We ran GGA-PBEsol on RuIr [P-6m2] (-0.5% biaxial strain in the (10-10) plane) and found that its cell volume per atom is 13.6 A^3/atom. When monoclinic NiWO$_4$ (nonmagnetic calculation) is calculated with GGA-PBE, the cell volume per atom is 10.6 A^3/atom. Experiment gives NiWO4 (P2/c) a volume of 10.65 Å³/atom (diffraction). We ran Tersoff (force field) on Ge$_2$Si [I-4m2, tetragonal] ((110)-plane biaxial strain: +1%) and found that its cell volume per atom is 22.0 A^3/atom. When θ-CuGa2 [P4/mmm] (+1% uniaxial strain along [110]) is calculated with CHGNet 0.3.0 (machine-learned potential), the cell volume per atom is 16.3 A^3/atom. Measurements on unstrained CuGa2 (P4/mmm) find a volume of 15.59 Å³/atom (diffraction).